DFT results

trinickel tellurate (Ni₃TeO₆) in No. 146, FM state; DFT-PBE; maximum site-projected spin moment 1.690 μ_B; vs measured: Ni3TeO6 (R3): ordered moment 2.03 μB (for Ni, neutron powder diffraction)